First-principles data

Ag5(PO4)F2 [Amm2] by HSE -> calculated smallest direct gap 1.89 eV, calculated band gap with SOC 1.48 eV
PbCu2O2 [No. 15] by HSE -> calculated smallest direct gap 1.72 eV, calculated band gap with SOC 1.47 eV, calculated minimum vertical band gap in the presence of SOC 1.62 eV; vs measured: band gap 1.7 eV (powder, optical measurement)